Computed values

Crystal, Space group, Case, Theory, Remark, Result, lab value
NaCl-type NaI, -, "+2.4% biaxial strain in the (001) plane, other dimensions held", PBEsol, without LO-TO splitting, highest-frequency Γ mode without LO–TO splitting 121 1/cm, "NaI (Fm-3m): highest zone-centre phonon = 115 cm⁻¹ (film, far-infrared transmission)"
InGa3TeSe3, P3m1, +2.4% shear strain between [1-100] and [11-20], r2SCAN+D3(BJ)-ATM, -, hole effective mass (harmonic mean over directions) 0.266 mₑ; strain energy per atom 1.522 meV atom⁻¹; shearing stress 0.744 GPa, -
WSi3C4, "P3m1, #156", -, PBEsol, -, cell volume per atom 11.0 A^3/atom, -
ordered MnS0.5Te0.5, "P-6m2, #187", +3.6% shear strain between [11-20] and [0001], r2SCAN+rVV10, doubtful: the gap is so narrow that the bands may be crossed or inverted, computed E_gap 0.11 eV, -
hcp Mg, "P6_3/mmc, #194", -2.4% biaxial strain in the (11-20) plane, r2SCAN, without LO-TO splitting, highest-frequency Γ mode without LO–TO splitting 289 1/cm, "unstrained Mg (hcp, P63/mmc): highest zone-centre phonon = 7.23 THz (290 K, Γ3+ mode, from force-constant fit to measured phonon data)"
Mg2TlAlCl8, Cmmm, at 2 GPa, PBEsol, -, electron band mass 0.55 mₑ, -
AuCa2N, "Fm-3m, #225", at 7.5 GPa, PBE, -, computed min. direct gap 0.609 eV, -
Ti2CN, "Pmm2, #25", -, MACE-MPA-0 (machine-learned potential), -, cell volume per atom 9.8 A^3/atom, -
In2Sb2S3Te3, "Cm, #8", -, PBE+D3(BJ), -, cell volume per atom 27.0 A^3/atom, -
TiSiC2, "Ima2, #46", -, PBEsol, -, crystal density 3.578 g/cm³; average nearest-neighbour interatomic distance 1.926 Å; unit-cell parameter a 6.378 Å; unit cell dimension b 6.508 Å; c-axis length 8.942 Å, -
Ti3ReS8, P-6m2, at 0.5 GPa, vdW-DF, -, N(E) within ~0.4 eV of EF 0.386 states/eV per atom, -
BiMn, "P6_3/mmc, #194", "+2.4% biaxial strain in the (0001) plane, other dimensions held", PBEsol, doubtful, strain energy per atom 11.38 meV atom⁻¹, -
GaSc2YN4, "I4/mmm, #139", -, r2SCAN, -, hole effective mass (harmonic mean over directions) 0.426 mₑ, -
AsSb3, "Cm, #8", -, rVV10, -, unit-cell parameter a 12.15 Å; unit cell dimension b 4.229 Å; c-axis length 4.857 Å; crystal density 5.862 g/cm³; average nearest-neighbour interatomic distance 2.780 Å; β (conventional cell) 92.34 degrees, -
InSb, -, -, HSE06, -, computed E_gap 0.29 eV, "band gap = 0.18 eV (zincblende, 298 K)"
CuBiSCl2, Cmcm, -, LDA, -, electron band mass 0.38 mₑ, -